DFT-LDA predicts that rhombohedral Hf₂CO (#166) has a mean atomic volume of 11.6 Å3/atom.

DFT-LDA gives monoclinic ordered Mg₀.₂₅Cd₀.₁₂₅Zn₀.₆₂₅O (#8) ((001)-plane biaxial strain: -1%) a mean atomic volume of 11.8 Å3/atom.

GGA-PBEsol predicts that cubic Zn₃As₂ (#224) (pressurized to 4 GPa) has a mean atomic volume of 18.9 Å3/atom. Measurements on Zn3As2 (Pn-3m) at ambient pressure find a volume of 19.61 Å³/atom (diffraction).

r²SCAN gives monoclinic WGeSi (#12) a mean atomic volume of 14.2 Å3/atom.

GGA-PBEsol gives orthorhombic ordered Cd₀.₇₅Zn₀.₂₅Te₀.₅Se₀.₅ (#38) (-3.6% [001] uniaxial strain) a mean atomic volume of 29.3 Å3/atom.

GGA-PBEsol gives InAl3P2As2 (Pmm2) a mean atomic volume of 22.8 Å3/atom.

r²SCAN gives monoclinic ordered Hf₀.₅Ti₀.₅S₂ (#11) a mean atomic volume of 18.9 Å3/atom.

DFT-LDA predicts that orthorhombic Al₈Cu₂PtRu (#21) has a mean atomic volume of 14.8 Å3/atom.

DFT-LDA gives cubic Co₇V₄Ge₆ (#229) a mean atomic volume of 11.9 Å3/atom.

GGA-PBEsol predicts that monoclinic ordered In₀.₇₅Ga₀.₂₅N (#12) ((001)-plane biaxial strain: -1.6%) has a mean atomic volume of 11.6 Å3/atom.

GGA-PBE gives cubic Cd₂Pt (#225) a mean atomic volume of 22.5 Å3/atom.

PET-OMAD-S (machine-learned potential) gives WMoS6 (P4/mmm) (at 4 GPa) a mean atomic volume of 24.0 Å3/atom.

GGA-PBE predicts that CuAu-I ordered InGaAs2 (P-4m2) (-0.75% biaxial strain in the (001) plane) has a mean atomic volume of 26.4 Å3/atom.

DFT-LDA predicts that orthorhombic ordered Mg₀.₅Cd₀.₅F₂ (#65) has a mean atomic volume of 12.7 Å3/atom.

rigid-ion Morse (force field) gives GeSi3O8 (P3) a mean atomic volume of 17.6 Å3/atom.

rigid-ion Morse (force field) gives rutile GeO2 (P42/mnm) a mean atomic volume of 9.4 Å3/atom. As measured, GeO2 (P42/mnm) has a volume of 9.22 Å³/atom (diffraction).

GGA-PBEsol predicts that trigonal PbSiCSn (#156) has a mean atomic volume of 21.5 Å3/atom.

GGA-PBE predicts that fcc Ag has a mean atomic volume of 17.9 Å3/atom. In experiments on it, the volume is 16.87 Å³/atom (diffraction).

PET-OMat-S (machine-learned potential) gives cubic TiNiF₆ (#225) a mean atomic volume of 14.8 Å3/atom.

GGA-PBEsol predicts that rhombohedral InTl (#166) has a mean atomic volume of 26.6 Å3/atom.

SevenNet-0 (machine-learned potential) gives Mg2SnGeO6 (R3) (-1% uniaxial strain along [11-20]) a mean atomic volume of 10.9 Å3/atom.

GGA-PBEsol gives NbSi4C5 (Imm2) (at 4 GPa) a mean atomic volume of 10.8 Å3/atom.

GGA-PBEsol predicts that monoclinic ordered Cd₀.₇₅Zn₀.₂₅S (#6) has a mean atomic volume of 23.3 Å3/atom.

GGA-PBEsol predicts that CsVI3 (P63/mmc) (spins ferromagnetic) has a mean atomic volume of 37.4 Å3/atom. In experiments on CsVI3 (P63/mmc), the volume is 38.72 Å³/atom (diffraction).